DFT results

rSCAN run on NbP (space group I41md), (110) surface, 5.9 Å film finished: E_vac − E_F = 3.87 eV
rev-vdW-DF2 run on TiPbCl6 (space group No. 146) finished: atomic volume = 27.5 Å³/atom
PBEsol run on AlGa4P5 (space group No. 119), (100)-oriented surface, thickness t = 7.7 Å finished: electron affinity χ = 4.29 eV
PBEsol run on LiInSe2 (space group Pna21), (010) surface, 12.6 Å film finished: VBM depth below vacuum = 6.05 eV
PBE0@PBE run on Al3P2As (space group No. 44), (010)-oriented surface, thickness t = 11.8 Å finished: calculated band gap = 2.35 eV
LDA (VWN) run on cubic spinel In2CdO4 finished: calculated band gap = 0.76 eV
PBE run on SnBa2O4 (space group No. 139) finished: atomic volume = 17.1 Å³/atom [observed: volume = 16.17 Å³/atom (diffraction)]
HSE06@PBE run on SnZnAsP (space group No. 9), (010)-oriented surface, thickness t = 8.1 Å finished: electron affinity χ = 4.19 eV
PBEsol run on Ga3InP2As2 (space group No. 8), (010)-oriented surface, thickness t = 6.0 Å finished: electron affinity χ = 4.85 eV
PBEsol run on WTa (space group No. 10), (010)-oriented surface, thickness t = 20.4 Å finished: N(E) within ~0.2 eV of E_F = 0.801 states/eV per atom
LDA run on CdGeBr6 (space group No. 146), 2D form, 3-layer slab (remark: doubtful) finished: VBM depth below vacuum = 6.77 eV
SevenNet-0 (machine-learned potential) run on W2MoSi6 (space group Fmmm), (001) surface, 13.6 Å film finished: surface energy per unit area = 1.29 J m-2
SevenNet-l3i5 (machine-learned potential) run on Al2Ga3As2Sb3 (space group No. 8), neutral point defect Sb_As, 30-atom simulation cell, with respect to the elemental phases finished: defect formation enthalpy ΔH_f = 0.45 eV
PBE+D3(BJ) run on ReMo3S8 (space group No. 25), vanadium-on-Mo substitution (site 1 of 3), sublattice concentration 1/6 finished: N(E) within ~0.4 eV of E_F = 0.246 states/eV per atom
PBEsol run on GeC2Si5 (space group No. 38) finished: ρ_calc = 3.331 g/cc, mean distance to the closest neighbouring atom = 2.050 Å, length of lattice vector a = 3.343 Å, b-axis lattice constant = 6.953 Å, cell parameter along the c axis = 10.17 Å, average distance from Ge to its 4 nearest neighbors = 2.323 Å
PET-OMat-S (machine-learned potential) run on In2PSb (space group No. 160) finished: bulk modulus = 44 GPa
PBE run on ScGdSi2 (space group No. 38) finished: length of lattice vector a = 3.772 Å, b-axis lattice constant = 4.172 Å, cell parameter along the c axis = 10.34 Å, ρ_calc = 5.276 g/cc, mean distance to the closest neighbouring atom = 2.674 Å, smallest interatomic separation = 2.468 Å
PBEsol run on RuTiZrSr3O9 (space group No. 156), point defect La_Sr (site 2 of 3), 11.1% La-doped (remark: doubtful: the cell's symmetry or starting geometry may have kept it from a lower structure) finished: average distance from the impurity site to the 12 nearest atoms = 2.761 Å
mBJ run on InAl2P2As (space group Imm2), neutral As-on-In antisite, 30-atom cell finished: calculated widest band gap in the vicinity of the Fermi level = 0.823 eV, calculated electronic gap between occupied and empty levels = 0.823 eV
PBE run on Ti2TaNbO8 (space group No. 12) finished: highest spin magnetic moment among all atomic sites = 0.489 μ_B
PBE run on Ga5AlSe6, neutral point defect Se_Ga (site 3 of 3) in a sheet, 36 atoms/cell (remark: doubtful) finished: electron affinity χ = 5.05 eV
PBEsol run on TiVHf2Si4 (space group No. 6), point defect Sc_V, sublattice concentration 1/4 finished: substitutional energy = -1.14 eV
PBEsol run on Ga3AlN4 (space group No. 221) finished: atomic volume = 9.1 Å³/atom
PBE run on TiO2(B), (100)-oriented surface, thickness t = 11.8 Å finished: VBM depth below vacuum = 7.50 eV [observed: TiO2 (anatase, I41/amd): ionisation energy = 7.3 eV (valence band maximum relative to vacuum)]
PBE run on NbHfN2 (space group No. 187), (11-20)-oriented surface, thickness t = 7.6 Å finished: E_vac − E_F = 3.99 eV
r2SCAN run on Pb4SeS3, 2D form finished: electron affinity χ = 2.63 eV
LDA run on β-Sn3N4 (space group No. 176), (0001)-oriented surface, thickness t = 3.4 Å (remark: doubtful: the cells may differ in a second way, such as a distortion that only some of them made, so their differences needn't come from the stated change) finished: electron affinity χ = 4.87 eV
PBE run on TiSiO4 (space group No. 65), (010)-oriented surface, thickness t = 12.7 Å finished: surface energy per unit area = 0.84 J m-2
LDA run on VO2, slab cut parallel to the (001) plane, ≈7 Å thick, V → Mn substitution at the outermost V sites finished: total magnetic moment per atom = 0.60 Bohr magnetons per atom
HSE06@PBE run on CsPbIBr2 (space group P4/mmm) finished: calculated band gap = 1.88 eV
PBEsol run on Ta2O5 (space group No. 65), (010)-oriented surface, thickness t = 19.5 Å finished: electron affinity χ = 4.79 eV [observed: Ta2O5 (phase not stated): electron affinity = 3.2 eV]
PBE+D3(BJ)-ATM run on PtTe2 (space group P-3m1), (10-10) surface, 7.0 Å film finished: E_vac − E_F = 4.77 eV [observed: PtTe2 (1T, P-3m1): work function = 4.65 eV (single crystal, (001) face, ultraviolet photoelectron spectroscopy)]